Simulation summary

Calculations on monoclinic Nb4Mo8IrRh3 in Cm, #8 (-3% biaxial strain in the (001) plane) with SevenNet-0 (machine-learned potential) yield a mean atomic volume of 16 Å³/atom.
With DFT-HSE06, we obtain for orthorhombic CoRh in Pnma, #62 a mean atomic volume of 13 Å³/atom.
When unstrained LiNbO2 (P63/mmc) is measured, the volume is 9.66 Å³/atom (diffraction). With DFT-r2SCAN, we obtain for LiNbO2 in P63/mmc (+1.5% uniaxial strain along [1-100]) a mean atomic volume of 10 Å³/atom.
Experimentally, Ba2CaCu2Tl2O8 (I4/mmm) at ambient pressure has a volume of 14.52 Å³/atom (diffraction). With DFT-PBEsol, we obtain for Tl-2212 (Ba2CaCu2Tl2O8) (at 8 GPa) a mean atomic volume of 13 Å³/atom.
With SevenNet-0 (machine-learned potential), we obtain for orthorhombic Ru5Co in Pmmm, #47 a mean atomic volume of 14 Å³/atom.
Calculations on rhombohedral PdCu2Zn2 in R-3m, #166 with DFT-PBEsol yield a mean atomic volume of 13 Å³/atom.
Calculations on tetragonal Y2Ni5Si2 in P4/mmm, #123 with r²SCAN+rVV10 yield a mean atomic volume of 14 Å³/atom.
Calculations on cubic SrCaRuH6 in F-43m, #216 with DFT-HSE06 yield a mean atomic volume of 11 Å³/atom.
With MS2, we obtain for cubic TiMnIrGe in F-43m, #216 a mean atomic volume of 13 Å³/atom.
Calculations on trigonal Ti3Se2Te4 in P-3m1, #164 with r²SCAN+D3(BJ) yield a mean atomic volume of 25 Å³/atom.
With BEEF-vdW, we obtain for tetragonal CsBe4As3 in P4/mmm, #123 a mean atomic volume of 19 Å³/atom.
Calculations on monoclinic Pd2AlPb in P21/c, #14 with DFT-PBEsol yield a mean atomic volume of 18 Å³/atom.
With PET-OMat-S (machine-learned potential), we obtain for WMo in Cmm2 (+3% biaxial strain in the (001) plane) a mean atomic volume of 17 Å³/atom.
With DFT-HSE06, we obtain for orthorhombic Sr2CaMgCl8 in Cmmm, #65 (+1% biaxial strain in the (100) plane) a mean atomic volume of 30 Å³/atom.
With DFT-PBEsol, we obtain for hexagonal ScZnGa in P-62m, #189 a mean atomic volume of 17 Å³/atom.
Calculations on monoclinic AuBiTe in C2/c, #15 (+2.4% biaxial strain in the (001) plane) with DFT-PBEsol (remark: doubtful: it relaxed to a cell whose proportions differ from the given one's by over 8%) yield a mean atomic volume of 28 Å³/atom.
Experiment gives ZrO (Fm-3m) at ambient pressure a volume of 12.33 Å³/atom (diffraction). Calculations on hexagonal ZrO (at 5 GPa) with DFT-r2SCAN yield a mean atomic volume of 13 Å³/atom.
Calculations on tetragonal BaLi2GeS4 in I-4, #82 with DFT-r2SCAN yield a mean atomic volume of 26 Å³/atom.
With DFT-r2SCAN, we obtain for tetragonal Co6LiZnGa4 in I4/mmm, #139 (+0.5% biaxial strain in the (100) plane) a mean atomic volume of 11 Å³/atom.
Calculations on Hf3TiP4 in P3m1 with DFT-PBEsol yield a mean atomic volume of 17 Å³/atom.
With DFT-PBEsol, we obtain for orthorhombic Sn2Pb2GeSTe4 in Imm2, #44 (+1% biaxial strain in the (001) plane) a mean atomic volume of 31 Å³/atom.
Calculations on monoclinic La2YIn3S6 in C2/m, #12 with DFT-PBEsol yield a mean atomic volume of 27 Å³/atom.
With PET-OMat-S+D3(BJ) (machine-learned potential), we obtain for hexagonal NaCaLuH6 in P-6, #174 (-0.8% biaxial strain in the (11-20) plane) a mean atomic volume of 10 Å³/atom.
Calculations on monoclinic ReMo2Te6 in C2/m, #12 with rVV10 yield a mean atomic volume of 27 Å³/atom.
Calculations on trigonal CsMgBiCl6 in P312, #149 (at 3 GPa) with vdW-DF-C09 yield a mean atomic volume of 28 Å³/atom.
Calculations on monoclinic Au2Ag2Ga in C2/c, #15 with SG4 yield a mean atomic volume of 17 Å³/atom.
Experiment gives MoCo3 (P63/mmc) a volume of 11.69 Å³/atom (diffraction). Calculations on D019 MoCo3 in P63/mmc with PET-OMat-S (machine-learned potential) yield a mean atomic volume of 11 Å³/atom.
When AgSbS16F6 (C2/c) at ambient pressure is measured, the volume is 21.92 Å³/atom (diffraction). With rVV10, we obtain for monoclinic AgSbS16F6 in C2/c, #15 (at 0.5 GPa) a mean atomic volume of 21 Å³/atom.
Calculations on trigonal FeMn2Pt3 in P3m1, #156 with DFT-PBEsol (remark: not the ground state) yield a mean atomic volume of 14 Å³/atom.
Calculations on cubic Pb2AlNbO6 in Fm-3m, #225 with BEEF-vdW yield a mean atomic volume of 12 Å³/atom.
Calculations on Ni2Pd4Cu3Al3 in P3m1 with DFT-PBEsol yield a mean atomic volume of 13 Å³/atom.
Calculations on cubic MgPd2Ag in F-43m, #216 with DFT-HSE06 yield a mean atomic volume of 16 Å³/atom.